Simulation summary

tetragonal Sr<sub>2</sub>HfTiO<sub>6</sub> (P4/mmm), -0.8% biaxial strain in the (001) plane; PBEsol; perpendicular strain ε<sub>⊥</sub> along the (001) normal 0.402 %
monoclinic W<sub>4</sub>S<sub>5</sub>Te<sub>3</sub> (Pm), at 2 GPa; PBE+D3(BJ); a-axis length 5.618 Å; b 3.253 Å; length of lattice vector c 12.62 Å; crystal density 9.202 g/cm³; nearest-neighbor distance averaged over all atoms 2.482 Å; minimum first-shell distance around W 2.386 Å
PtIrGeSi (P4mm); PBEsol; DOS near E<sub>F</sub> (about ±0.2 eV) 0.387 states/eV per atom; avg. Fermi velocity v<sub>F</sub> 5.190 10⁵ m/s
α-gallium, -2.4% biaxial strain in the (001) plane; PBEsol; d<sub>max</sub> from Ga to its first coordination shell 2.717 Å; perpendicular strain ε<sub>⊥</sub> along the (001) normal 1.939 %
orthorhombic SnSi<sub>5</sub> (Imm2); PET-OMAD-S (machine-learned potential); bulk modulus K 76 GPa
hexagonal CoPt (P6<sub>3</sub>/mmc); PBEsol; DOS near E<sub>F</sub> (about ±0.2 eV) 1.026 states/eV per atom; avg. Fermi velocity v<sub>F</sub> 3.596 10⁵ m/s; near-E<sub>F</sub> spin polarization -64.81 %; largest local magnetic moment (spin contribution) 1.878 Bohr magnetons [expt.: CoPt (P4/mmm): ordered moment = 1.7 μB (for Co, on a powder)]
monoclinic In<sub>4</sub>Ga<sub>2</sub>P<sub>3</sub>As<sub>3</sub> (Cm), -1.5% biaxial strain in the (001) plane; LDA (remark: doubtful: the gap is so narrow that the bands may be inverted); electron band mass 0.03 mₑ
tetragonal CdSnO<sub>2</sub> (P4mm), at 2 GPa; r2SCAN+D3(BJ); calculated direct band gap 1.292 eV
tetragonal SrCdF<sub>4</sub> (P4/mmm), on the lattice of SrPbF4; PBEsol (remark: doubtful); total (electronic + ionic) dielectric constant 28
LaTaO4 (Pmn21); PBE (remark: doubtful: it includes the strain energy of another functional's geometry); E<sub>f</sub> -3.1 eV/atom
cubic strontium selenide (Fm-3m), +1.2% shear strain between [001] and [110]; r²SCAN; calculated band gap 2.7 eV [expt.: unstrained SrSe (NaCl type, Fm-3m): band gap = 3.81 eV (single crystal, 2 K, indirect, X conduction band to Γ valence band)]
monoclinic Nb<sub>4</sub>AsP<sub>3</sub> (Cm); MACE-MPA-0 (machine-learned potential); E<sub>f</sub> -0.9 eV/atom
rhombohedral Co<sub>2</sub>PdNi<sub>2</sub> (R-3m); PBE; DOS near E<sub>F</sub> (about ±0.2 eV) 1.210 states/eV per atom; near-E<sub>F</sub> spin polarization -73.48 %; largest local magnetic moment (spin contribution) 1.788 Bohr magnetons
trigonal SnPtTe<sub>4</sub> (P-3m1); optB88-vdW; wavenumber of the lowest-lying optical phonon at the Brillouin zone centre (negative if imaginary) 29.35 1/cm
titanium ditelluride, two-dimensional (2D) nanosheet; WC; wavenumber of the lowest-lying optical phonon at the Brillouin zone centre (negative if imaginary) 92.83 1/cm
51R-SiC (R3m), +1.5% uniaxial strain along [0001]; r²SCAN; average transverse strain -0.111 %
cubic KRbMn<sub>2</sub>F<sub>6</sub> (Fm-3m); rSCAN; net spin moment 0.0 μB/atom
orthorhombic LiLa<sub>4</sub>CuO<sub>8</sub> (Cmmm); vdW-DF-cx; E<sub>f</sub> -3.0 eV/atom
monoclinic HZO (P2<sub>1</sub>); PBE0@PBE; calculated direct band gap 6.491 eV
monoclinic CdMnO<sub>2</sub> (C2/m); PBE; a-axis length 5.660 Å; b 3.229 Å; length of lattice vector c 5.756 Å; crystal density 6.702 g/cm³; nearest-neighbor distance averaged over all atoms 2.244 Å; cell angle beta (conventional cell) 110.1 deg
monoclinic In<sub>2</sub>GaAlSb<sub>4</sub> (Pm), +1.6% biaxial strain in the (100) plane; r2SCAN+D3(BJ); calculated band gap 0.4 eV
wurtzite magnesium oxide (P6<sub>3</sub>mc); RPBE; energy relative to the rock-salt phase 101.9 meV/atom
tetragonal ZrNbCN (P4mm), +3% biaxial strain in the (001) plane; PBE; calculated band gap 0.0 eV
CuGaTe2 (P4/mmm); PBE; DOS near E<sub>F</sub> (about ±0.2 eV) 0.456 states/eV per atom; avg. Fermi velocity v<sub>F</sub> 7.760 10⁵ m/s
tetragonal Pb<sub>2</sub>SSe (P4/nmm); GW (G0W0 from PBE); calculated band gap 0.6 eV [expt.: PbS0.5Se0.5 (alloy, Fm-3m): band gap = 0.33 eV (300 K)]
ScPb2BiO6 (P4/mmm); mBJ; calculated band gap 0.5 eV
orthorhombic InS (Pnnm), started as P21/c; WC; calculated band gap 0.8 eV [expt.: band gap = 1.9 eV (orthorhombic)]
monoclinic PdNi<sub>3</sub>Sn<sub>4</sub> (Pm), +1% biaxial strain in the (100) plane; PBEsol; a-axis length 5.867 Å; b 3.848 Å; length of lattice vector c 6.058 Å; crystal density 9.196 g/cm³; nearest-neighbor distance averaged over all atoms 2.554 Å; minimum first-shell distance around Sn 2.497 Å
hexagonal Mn<sub>2</sub>SbCd (P-6m2); PET-OMat-S (machine-learned potential); E<sub>f</sub> 0.3 eV/atom
Cu4In3AlO8 (C2/m), +1.5% biaxial strain in the (001) plane, other dimensions held; SevenNet-l3i5 (machine-learned potential); elastic strain energy 6.375 meV/atom; mean in-plane stress (negative in compression) 4.959 GPa
monoclinic La<sub>2</sub>GaAlO<sub>6</sub> (C2/m), +1% biaxial strain in the (001) plane; SevenNet-0 (machine-learned potential); mean atomic volume 12 Å³ per atom
monoclinic iron metagermanate (C2/c), +3% biaxial strain in the (001) plane, other dimensions held; HSE03; largest local magnetic moment (spin contribution) 3.476 Bohr magnetons